Computed values

Y2SSeH2 (P-3m1), (11-20) surface, 7.5 Å film
functional: PBEsol
valence band maximum below the vacuum level: 5.05 eV

Co2Pd3Ni4 (C2/m)
functional: PET-OMat-S (machine-learned potential)
bulk modulus B_0: 178 GPa

WAl5 (P6322), Pd substituting for Al (site 3 of 3), 1 in 30
functional: PBEsol
remark: doubtful: the average over energy may be far from the value at the Fermi level itself, and can even change the other way
near-Fermi-level density of states (DOS, window half-width ≈ 0.4 eV): 0.260 states/eV per atom

La₄Se₅Y (I4/m)
functional: HSE06
near-Fermi-level density of states (DOS, window half-width ≈ 0.2 eV): 0.448 states/eV per atom

Zr5TiC6 (P-1), O substituting for C (next to 6 Zr), 1 in 18
functional: PBEsol
remark: doubtful: it relaxed to a cell whose proportions differ from the given one's by over 8%
near-Fermi-level density of states (DOS, window half-width ≈ 0.4 eV): 0.182 states/eV per atom

SrRh2As2 (I4/mmm), (100) surface, 6.0 Å film
functional: r2SCAN+SOC
remark: doubtful: it includes the strain energy of another functional's geometry
specific surface energy: 1.11 J/m^2

L12 Rh₃Ti, point defect Ca_Rh, 1 in 24
functional: PBEsol
ΔE_sub: 2.26 eV

Cu7Zn2Ga2 (Imm2), (010) surface, 5.4 Å film
functional: HSE06
calculated E_g: 0.00 eV

In₂SSe₂ (C2/m), 2D form, 1 layer
functional: HSE06+D3(BJ)
electron affinity χ: 4.27 eV

As₂C₂HfTa₃ (P3m1)
functional: HISS
calculated E_g: 0.00 eV

Ni3V2O8 (Cmce)
functional: SOGGA11
calculated widest gap in the density of states around E_F: 0.526 eV
calculated energy gap between occupied and unoccupied states: 0.526 eV
measured: band gap = 2.29 eV (Kagome staircase, single crystal, 300 K, optical absorption)

ordered ReS₀.₅Se₁.₅ (P1̄)
functional: LDA
remark: doubtful: it includes the strain energy of another functional's geometry
enthalpy of formation: -0.50 eV per atom